Simulation summary

Calculations on Sn5S7Se3 (P3m1) (P3m1 order with 10% unlike pairs) with PBEsol0 (remark: doubtful: it includes the strain energy of another functional's geometry) yield a configurational energy relative to the ordered P3m1 structure containing 30% unlike pairs of -1.330 meV atom⁻¹. Calculations on RuB2 (Pmmn) with r2SCAN yield a volume of 9.0 Å³ per atom. Measurements on it find a volume of 8.97 Å³/atom (diffraction). Calculations on rock-salt ZnO (+1.6% biaxial strain parallel to (001), zero out-of-plane strain) with PBEsol yield a static dielectric constant ε0 of 34.2. As measured, ZnO (wurtzite, P63mc) has a static permittivity of 8.2 (clamped (constant strain), infrared reflectivity). With optB88-vdW, we obtain for CuPt-ordered In2PAs (R3m) a volume of 28.3 Å³ per atom. With Stillinger-Weber (force field), we obtain for a freestanding sheet of MoSSe (biaxial in-plane strain ε = +4.8%) (remark: without LO-TO splitting) a highest-frequency Γ mode without LO–TO splitting of 484 cm-1. Calculations on La2Pd2GaAs (Imm2) with optB88-vdW yield an enthalpy of formation of -1.02 eV per atom. With PBE, we obtain for a freestanding sheet of SnS2 (remark: without LO-TO splitting) a highest-frequency Γ mode without LO–TO splitting of 345 cm-1. With SevenNet-l3i5 (machine-learned potential), we obtain for Fe3Ni3AlSb (Amm2) (-0.75% biaxial strain in the (001) plane) a volume of 12.5 Å³ per atom.